HfZr3Co4Pt4In4 [P-43m], spins tetrahedral | r²SCAN | total magnetic moment per atom: 0.00 μ_B/atom
TaNi2Si2 [I4/mmm] | HSE | density of states within about 0.2 eV of the Fermi energy: 0.247 states/eV per atom
C31H19N3 [Cc, no. 9], ε_biax = -1% in the (001) plane | r²SCAN+D3(BJ) | volume: 9.9 Å3/atom; vs experimental value: unstrained C31H19N3 (Cc): volume 10.31 Å³/atom (102 K, diffraction)
AuSnSb [P3m1, no. 156] | r²SCAN | density of states within about 0.2 eV of the Fermi energy: 0.424 states/eV per atom | average vF: 11.48 10⁵ m/s | Hill-averaged shear modulus GH: 16.72 GPa | VRH Young's modulus: 45.63 GPa | Hill-averaged Poisson ratio: 0.364 | longitudinal wave speed cL in a polycrystal: 2.846 km/s
Sr5Bi2OSe [P4/mmm] | r²SCAN | formation energy: -1.82 eV/atom
NbMoN2 [Pmma, no. 51] | MACE-MPA-0 (machine-learned potential) | bulk elastic modulus: 377 GPa
SrC2 [C2/m] | GGA-PBEsol | mean high-frequency relative permittivity: 3.707 | orientationally averaged refractive index in the long-wavelength limit: 1.925
Ca2TiSnO6 [Fm-3m] | r²SCAN (remark: doubtful) | directional harmonic mean hole mass ⟨1/mh*⟩⁻¹: 1.119 m_e
gahnite (ZnAl2O4), ε_biax = +3.6% in the (111) plane | GLLB-SC | conduction-band effective mass: 0.38 m_e
TiPt2CoGe2 [P-6m2, no. 187] | r²SCAN | density of states within about 0.2 eV of the Fermi energy: 0.606 states/eV per atom | spin polarization ratio near the Fermi energy: -11.22 % | largest local magnetic moment (spin contribution): 1.647 μ_B
V2SiGe [Fm-3m, no. 225], under 12 GPa pressure | optB88-vdW | density of states within about 0.2 eV of the Fermi energy: 1.089 states/eV per atom | average vF: 3.120 10⁵ m/s
CoNi7B4 [Amm2], +1% uniaxial strain along [001] | SevenNet-0 (machine-learned potential) | E(ε) − E(0): 0.699 meV/atom | tension-positive uniaxial stress: 2.525 GPa
Ta7Ni [I4/mmm] | HSE12 | density of states within about 0.2 eV of the Fermi energy: 0.538 states/eV per atom
MgCd3Se4 [P2_1/m, no. 11] | MACE-MPA-0 (machine-learned potential) | formation energy: -0.66 eV/atom
Rb2InBiBr6 [Fm-3m] | M06-2X | energy at which optical absorption first reaches 10 per micrometre: 3.417 eV | spectral reflectance at 589 nm: 13.06 % | real refractive index (589 nm): 2.132 | extinction coefficient k at 589 nm: 0.000 | real refractive index (193 nm): 2.044 | extinction coefficient k at 193 nm: 0.591
C2F6Hg2O6S2 [P-1], at 1.5 GPa | optB88-vdW | volume: 13.5 Å3/atom; vs experimental value: C2F6Hg2O6S2 (P-1) at ambient pressure: volume 15.53 Å³/atom (diffraction)
Mg2Cd2S3Se [Pmm2, no. 25] | GGA-PBEsol (remark: doubtful) | directional harmonic mean hole mass ⟨1/mh*⟩⁻¹: 0.444 m_e
Co3PtN [P-4m2, no. 115] | r²SCAN (remark: not the ground state) | total magnetic moment per atom: 0.00 μ_B/atom
LaFe4Al8 [I4/mmm, no. 139], ε_biax = -2.25% in the (001) plane | r²SCAN+rVV10 (remark: doubtful) | volume: 14.5 Å3/atom
Zr5NiZn4 [P4/mmm, no. 123] | MACE-MPA-0 (machine-learned potential) | bulk elastic modulus: 109 GPa
Pb2RuTaO6 [P4/mmm], +2% biaxial strain in the (110) plane | GGA-PBEsol | volume: 13.0 Å3/atom
SrAuO2 [Cmmm, no. 65] | r²SCAN | density of states within about 0.2 eV of the Fermi energy: 0.058 states/eV per atom | Hill-averaged shear modulus GH: 37.78 GPa | VRH Young's modulus: 100.7 GPa | Hill-averaged Poisson ratio: 0.333 | longitudinal wave speed cL in a polycrystal: 4.235 km/s | aggregate shear-wave velocity VS: 2.119 km/s
Ba2AgAl [R3m, no. 160] | SOGGA | volume: 39.5 Å3/atom
C6H4BCl3N2Te [C2/m] | HSE06+D3(BJ) | formation energy: -0.21 eV/atom